PET-OMat-S (machine-learned potential) run on Ti2TaSi3C6 (#156) finished: heat of formation = 0.0 eV/atom
PET-OMat-S (machine-learned potential) run on Mg4La3Sr (#65) finished: energy relative to the ordered P4/mmm structure = -6.379 meV/atom
optB88-vdW run on Ru2SrSe6 (#162) finished: volume = 23 Å³ per atom
MACE-MPA-0 (machine-learned potential) run on AlPtCr (#194) (remark: not the ground state) finished: volume = 15 Å³ per atom
r²SCAN+D3(BJ) run on C21H12OTe2 (#13) (remark: doubtful: the cells may differ in a second way, such as a distortion that only some of them made, so their differences needn't come from the stated change) finished: calculated band gap = 0.7 eV
DFT-PBEsol run on Zn3MgSeTe3 (#160) finished: lowest optical-branch frequency at the BZ center (negative for an imaginary mode) = 34.34 cm⁻¹
PBEsol+SOC run on Cu2AgCo3 (#156) finished: density of states N(E) averaged over approximately E_F ± 0.2 eV = 0.724 states/eV per atom, largest single-site spin moment (m_max) = 1.662 μB, maximum on-site orbital magnetic moment (absolute value) = 0.091 μB
DFT-r2SCAN run on AlNi (#198) finished: heat of formation = -0.7 eV/atom [experimental value: AlNi (Pm-3m): formation enthalpy = -118.4 kJ/mol, or -0.6136 eV/atom]
DFT (LDA) run on ZrCu2Se2Te (#44) (remark: doubtful) finished: m_h* (harmonic average over directions) = 0.634 mₑ
MACE-MPA-0 (machine-learned potential) run on Ba2FeTaO6 (P4/mmm) (remark: not the ground state) finished: K_0 = 141 GPa
r²SCAN+SOC run on SnAu2Sb2 (#166) finished: density of states N(E) averaged over approximately E_F ± 0.2 eV = 0.436 states/eV per atom
DFT-r2SCAN run on Mg2Cd5STe6 (#8) finished: density = 5.043 g/cm3, mean nearest-neighbour (NN) spacing = 2.725 Å, lattice parameter a = 15.05 Å, cell length b = 4.558 Å, unit-cell edge length c = 13.58 Å, β angle of the conventional unit cell = 95.38 °
PBEsol+DMFT run on Fe6Al2GaB6 (C2/m) finished: calculated band gap = 0.0 eV
DFT-PBEsol run on AuCuHgSnTe4 (I-4) finished: volume = 31 Å³ per atom
DFT-PBEsol run on Al2Mn (#123) finished: elastic constant C12 = 8.58 GPa, elastic constant C13 = 46.17 GPa, elastic constant C33 = 307.1 GPa, elastic constant C44 = 76.65 GPa, largest single-site spin moment (m_max) = 1.390 μB, Hill-averaged Poisson ratio = 0.212
PET-OMat-S (machine-learned potential) run on Pb3Ti5 (#65) finished: volume = 20 Å³ per atom
HSE06+D3 run on Pt2Hf2S3Se5 (#156), under uniaxial strain of -1% in the [1-100] direction finished: volume = 22 Å³ per atom
PET-OMat-S (machine-learned potential) run on SrCsH3 (#221), under uniaxial strain of -1% in the [001] direction finished: lowest optical-branch frequency at the BZ center (negative for an imaginary mode) = 56.46 cm⁻¹
DFT-r2SCAN run on RhNiTi4 (#123), biaxially strained by -2% in the (001) plane finished: volume = 15 Å³ per atom
AM05 run on PtCo4Si5 (#83) finished: total magnetic moment per atom = 0.1 μ_B/atom
DFT-PBEsol run on BiGaCo2Nb2 (#122) finished: lowest optical-branch frequency at the BZ center (negative for an imaginary mode) = 86.20 cm⁻¹
SevenNet-l3i5+D3(BJ) (machine-learned potential) run on SiI4 (#217) finished: volume = 48 Å³ per atom [experimental value: SiI4 (Pa-3): volume = 42.98 Å³/atom (diffraction)]
r²SCAN+D3(BJ) run on C24H16S2 (#14), 1 GPa finished: volume = 9 Å³ per atom [experimental value: C24H16S2 (P21/c) at ambient pressure: volume = 10.14 Å³/atom (293 K, diffraction)]
DFT-PBEsol run on AgPt6Sc (#123) finished: density of states N(E) averaged over approximately E_F ± 0.2 eV = 0.924 states/eV per atom